Calculated properties

Task: estimate the PBE result for Cu2InGaO4 (P-3m1) (-2.4% biaxial strain in the (0001) plane).
Answer: cell parameter a 3.115 Å, c-axis length 11.82 Å, volumetric mass density 6.283 g/cm^3, average nearest-neighbor distance ⟨dNN⟩ 1.924 Å, shortest O nearest-neighbour distance 1.863 Å and maximum first-shell O–neighbour separation r_max 2.052 Å

Q: What does PBE+D3(BJ) give for PtNiTe2 (R3m, no. 160) (biaxially strained by -0.5% in the (0001) plane)?
A: The cell parameter a is 3.859 Å, the c-axis length is 19.09 Å, the volumetric mass density is 10.30 g/cm^3, the average nearest-neighbor distance ⟨dNN⟩ is 2.534 Å, the shortest Te nearest-neighbour distance is 2.471 Å and the maximum first-shell Te–neighbour separation r_max is 2.606 Å.

Task: estimate the r2SCAN result for NbMoAs4 (Cm, no. 8) ([010] axis strained uniaxially by +2.4%).
Answer: cell parameter a 9.194 Å, b-axis lattice constant 3.458 Å, c-axis length 7.713 Å, volumetric mass density 7.594 g/cm^3, average nearest-neighbor distance ⟨dNN⟩ 2.598 Å and shortest Nb nearest-neighbour distance 2.663 Å

Task: estimate the PBEsol result for Sc2GaAl3N6 (Cm, no. 8).
Answer: cell parameter a 13.21 Å, b-axis lattice constant 2.996 Å, c-axis length 5.947 Å, volumetric mass density 4.712 g/cm^3, average nearest-neighbor distance ⟨dNN⟩ 2.061 Å and angle between the a and c axes of the conventional cell 103.5 °

Q: What does PBEsol give for ordered Ga0.5Al0.5N (P4/mmm, no. 123)?
A: The cell parameter a is 2.927 Å, the c-axis length is 4.143 Å, the volumetric mass density is 5.834 g/cm^3 and the average nearest-neighbor distance ⟨dNN⟩ is 2.070 Å.

Task: estimate the r2SCAN result for Si3C2Ge (Cm) (+1.5% biaxial strain in the (001) plane).
Answer: cell parameter a 12.28 Å, b-axis lattice constant 3.343 Å, c-axis length 8.216 Å, volumetric mass density 3.711 g/cm^3, average nearest-neighbor distance ⟨dNN⟩ 1.986 Å and shortest Si nearest-neighbour distance 1.875 Å

In the lab, KHg2 (Imma) shows a = 5.16, b = 8.1, c = 8.77 Å (diffraction, on the paper's own axes). In the lab, unstrained KHg2 (α, KHg2 type, orthorhombic, Imma) shows a density of 7.95 g/cm³.
Q: What does PBE give for KHg2 (Imma) (-1.2% uniaxial strain along [100])?
A: The cell parameter a is 5.306 Å, the b-axis lattice constant is 8.173 Å, the c-axis length is 9.509 Å, the volumetric mass density is 7.092 g/cm^3, the average nearest-neighbor distance ⟨dNN⟩ is 3.316 Å and the shortest Hg nearest-neighbour distance is 3.127 Å.

Q: What does PBEsol give for ordered Sn0.75Ge0.25O2 (C2/m, no. 12)?
A: The cell parameter a is 9.313 Å, the b-axis lattice constant is 6.282 Å, the c-axis length is 4.712 Å, the volumetric mass density is 6.707 g/cm^3, the average nearest-neighbor distance ⟨dNN⟩ is 1.968 Å and the angle between the a and c axes of the conventional cell is 90.22 °.

Task: estimate the PBE result for W2MoSi6 (Fmmm, no. 69) ([010] axis strained uniaxially by +0.8%).
Answer: cell parameter a 4.554 Å, b-axis lattice constant 7.933 Å, c-axis length 13.67 Å, volumetric mass density 8.502 g/cm^3, average nearest-neighbor distance ⟨dNN⟩ 2.622 Å and shortest Si nearest-neighbour distance 2.618 Å

When Cu2O (Pn-3m) is measured, a = 4.26 Å (cubic) and the density is 6 g/cm³ (cubic, 298 K).
Q: What does PBEsol give for Cu2O (Pn-3m)?
A: The cell parameter a is 4.225 Å, the volumetric mass density is 6.299 g/cm^3, the average nearest-neighbor distance ⟨dNN⟩ is 1.830 Å, the shortest Cu nearest-neighbour distance is 1.830 Å and the maximum first-shell Cu–neighbour separation r_max is 1.830 Å.

Task: estimate the PBEsol result for WRe7 (Pmmm, no. 47) ([100] axis strained uniaxially by +3%).
Answer: cell parameter a 2.836 Å, b-axis lattice constant 5.486 Å, c-axis length 7.691 Å, volumetric mass density 20.64 g/cm^3, average nearest-neighbor distance ⟨dNN⟩ 2.721 Å and shortest W nearest-neighbour distance 2.743 Å

Task: estimate the r2SCAN result for ordered W0.75Mo0.25O3 (Cm, no. 8) (at p = 5 GPa).
Answer: cell parameter a 10.64 Å, b-axis lattice constant 10.65 Å, c-axis length 3.853 Å, volumetric mass density 6.384 g/cm^3, average nearest-neighbor distance ⟨dNN⟩ 1.784 Å and shortest O nearest-neighbour distance 1.726 Å